Benchmark for Os2Si3 (P-4c2)

Lattice constant a. Calculations give 5.611 Å with PBEsol. In the lab it is 5.576 Å (diffraction).

Lattice constant c. Calculations give 8.88 Å with PBEsol. Experiment gives 8.846 Å (diffraction).

Volume. Calculations give 13.98 Å³/atom with PBEsol, 14.02 Å³/atom with r2SCAN, 13.95 Å³/atom with r²SCAN+rVV10, 13.86 Å³/atom with HSE06 and 13.91 Å³/atom with PET-OMat-S+D3(BJ) (machine-learned potential). Experiment gives 13.75 Å³/atom (diffraction).